[rVV10] 1T-HfSe₂ (P-3m1): Tr(κL)/3 at 300 K = 5.810 W/m·K, κ_lat ⊥ c at 300 K = 7.739 W/m·K, lattice thermal conductivity κL along c at 300 K = 1.952 W/m·K, average κL at 300 K (isotopically pure) = 5.852 W/m·K
[DFT (r2SCAN)] magnesium zinc oxide (Mg₃ZnO₄) (I-42m): Tr(κL)/3 at 300 K = 36.07 W/m·K, κ_lat ⊥ c at 300 K = 37.13 W/m·K, lattice thermal conductivity κL along c at 300 K = 33.97 W/m·K, average κL at 300 K (isotopically pure) = 38.75 W/m·K
[PET-MAD-S 1.6 (machine-learned potential)] InGaAl2P4 (Pmm2): Tr(κL)/3 at 300 K = 29.38 W/m·K, average κL at 300 K (isotopically pure) = 29.66 W/m·K
[PET-MAD-S 1.6 (machine-learned potential)] sphalerite-type CdSe: Tr(κL)/3 at 300 K = 9.887 W/m·K, average κL at 300 K (isotopically pure) = 10.25 W/m·K; vs expt.: CdSe (wurtzite, P63mc): thermal conductivity 0.09 W/(cm K) (300 K)
[rev-vdW-DF2] r-BN, at 1.5 GPa (remark: doubtful: two programs disagree under rev-vdW-DF2): Tr(κL)/3 at 300 K = 258.9 W/m·K, κ_lat ⊥ c at 300 K = 383.0 W/m·K, lattice thermal conductivity κL along c at 300 K = 10.84 W/m·K, average κL at 300 K (isotopically pure) = 309.4 W/m·K; vs expt.: BN (cubic, F-43m) at ambient pressure: thermal conductivity 6 W/(cm K) (polycrystal); BN (hexagonal) at ambient pressure: thermal conductivity 3.9 W/(cm K), or 390 W/(m K) (polycrystal, in the basal plane, 298 K, compression-annealed pyrolytic, 2.18 g/cm3, 2 deg mosaic spread, steady-state heat flow); BN (hexagonal, P63/mmc) at ambient pressure: thermal conductivity 1.7 W/(m K) (polycrystal, along c, 298 K, pyrolytic BN, textured)
[DFT (r2SCAN)] wurtzite ZnO: Tr(κL)/3 at 300 K = 49.17 W/m·K, κ_lat ⊥ c at 300 K = 46.70 W/m·K, lattice thermal conductivity κL along c at 300 K = 54.11 W/m·K, average κL at 300 K (isotopically pure) = 54.67 W/m·K; vs expt.: thermal conductivity 60 W/(m K) (ceramic, 298 K, 0.5% porosity), thermal conductivity 60 W/(m K) (wurtzite, in the basal plane), thermal conductivity 54 W/(m K) (single crystal, along c, 300 K)
[PET-OMat-S (machine-learned potential)] monoclinic HfO₂, -2% biaxial strain in the (010) plane: Tr(κL)/3 at 300 K = 12.51 W/m·K, average κL at 300 K (isotopically pure) = 12.56 W/m·K; vs expt.: unstrained HfO2 (monoclinic, P21/c): thermal conductivity 1.14 W/(m K)
[PET-MAD-S 1.6 (machine-learned potential)] hafnium zirconium oxide (HfZrO₄) (Cmmm), +1% biaxial strain in the (100) plane: Tr(κL)/3 at 300 K = 16.22 W/m·K, average κL at 300 K (isotopically pure) = 16.35 W/m·K
[PET-OMat-S (machine-learned potential)] TiGeO₄ (P2/c): Tr(κL)/3 at 300 K = 7.274 W/m·K, average κL at 300 K (isotopically pure) = 7.330 W/m·K
[PET-MAD-S 1.6 (machine-learned potential)] GaAl2P3 (P3m1), at 0.5 GPa: Tr(κL)/3 at 300 K = 51.97 W/m·K, κ_lat ⊥ c at 300 K = 59.07 W/m·K, lattice thermal conductivity κL along c at 300 K = 37.78 W/m·K, average κL at 300 K (isotopically pure) = 53.22 W/m·K
[PET-MAD-S 1.6 (machine-learned potential)] magnesium zinc oxide (MgZnO₂) (P6₃mc), at 6 GPa: Tr(κL)/3 at 300 K = 38.26 W/m·K, κ_lat ⊥ c at 300 K = 44.94 W/m·K, lattice thermal conductivity κL along c at 300 K = 24.92 W/m·K, average κL at 300 K (isotopically pure) = 42.27 W/m·K
[PET-MAD-S 1.6 (machine-learned potential)] scandium aluminum nitride (ScAl₃N₄) (Amm2), at 10 GPa: Tr(κL)/3 at 300 K = 102.5 W/m·K, average κL at 300 K (isotopically pure) = 102.6 W/m·K
[PET-MAD-S 1.6+D3(BJ) (machine-learned potential)] CuBS₂ (I-42d), +4.5% uniaxial strain along [001]: Tr(κL)/3 at 300 K = 11.70 W/m·K, κ_lat ⊥ c at 300 K = 10.90 W/m·K, lattice thermal conductivity κL along c at 300 K = 13.29 W/m·K, average κL at 300 K (isotopically pure) = 11.86 W/m·K
[PET-MAD-S 1.6 (machine-learned potential)] Al₃NPAs (Imm2), at 2.5 GPa: Tr(κL)/3 at 300 K = 30.74 W/m·K, average κL at 300 K (isotopically pure) = 30.74 W/m·K
[DFT (r2SCAN)] wakefieldite (YVO₄): Tr(κL)/3 at 300 K = 9.334 W/m·K, κ_lat ⊥ c at 300 K = 8.216 W/m·K, lattice thermal conductivity κL along c at 300 K = 11.57 W/m·K, average κL at 300 K (isotopically pure) = 9.345 W/m·K; vs expt.: thermal conductivity 8.9 W/(m K) (in the basal plane, 295 K, quasi-one-dimensional flash method), thermal conductivity 12.1 W/(m K) (along c, 295 K, quasi-one-dimensional flash method)
[PET-OMat-S (machine-learned potential)] Mg₂SSe (P-4m2): Tr(κL)/3 at 300 K = 16.41 W/m·K, κ_lat ⊥ c at 300 K = 17.60 W/m·K, lattice thermal conductivity κL along c at 300 K = 14.02 W/m·K, average κL at 300 K (isotopically pure) = 17.36 W/m·K